First-principles data

According to r2SCAN+rVV10, Ba2(O2)F2 in C2/m has a mass per unit volume of 5.37 g/cm³, an energy above the lowest-energy combination of other phases of 18 meV per atom and an atomization energy per atom of 5.14 eV per atom.

At the DD-r2SCANH with spin-orbit coupling level, CuIn$_{5}$S$_{8}$ thiospinel shows a smallest vertical gap relative to the band gap E$_{g}$, both from DD-r2SCANH of 0.08 eV.

According to vdW-DF3-opt2, TiGeTe$_{4}$ in #36 has a net magnetic moment μ of 0.00 μB per atom.

According to r2SCAN, ZnH$_{2}$C$_{4}$O$_{4}$ in #15 has a volume per atom of 10.9 Å3/atom. Experiment gives it a volume of 10.84 Å³/atom (298 K, diffraction).